crystal; symmetry; case; method; ionization potential (IP) [eV]; measured
ZrSe2; R-3m, rhombohedral; two-dimensional (2D) nanosheet, 1 monolayer; N12-SX; 6.04; ZrSe2 (P-3m1): ionisation energy 6.12 eV (single crystal, (001) face, photoemission)
Sr2CN2F2; P-3m1; (11-20) surface, 10.0 Å film; r2SCAN+SOC; 4.06; -